First-principles data

| Crystal | Space group | System | Functional | Theoretical largest energy gap near the Fermi level [eV] | Theoretical HOMO-LUMO gap [eV] | measured |
|---|---|---|---|---|---|---|
| tetragonal potassium hydrogen fluoride | - | neutral missing K atom, simulation box of 32 atoms | BLYP | 6.985 | 0.000 | - |
| TiKRbCl6 | F-43m | Ti-site Sn, substitution level 1/4 | HSE03 | 3.209 | 3.209 | - |
| Al3InO6 | R3 | - | DFT (LDA) | 3.396 | 3.396 | - |
| Zn2SSe | P3m1 | +3% biaxial strain in the (0001) plane | HSE06@PBE | 2.410 | 2.410 | - |
| SnSi5C6 | P3m1 | - | DFT-r2SCAN | 0.671 | 0.671 | - |
| Mo4SrBa3O16 | P1 | neutral missing O atom (site 16 of 16), simulation box of 24 atoms | r²SCAN+rVV10 | 2.795 | 1.601 | - |
| tetragonal silicon(IV) sulfide | - | - | PBE+D3(BJ) | 3.174 | 3.174 | - |
| B20 ruthenium monosilicide | - | Si-site Ge, substitution level 1/16 | DFT-r2SCAN | 0.254 | 0.254 | undoped RuSi (P213): band gap = 0.31 eV (activated resistivity) |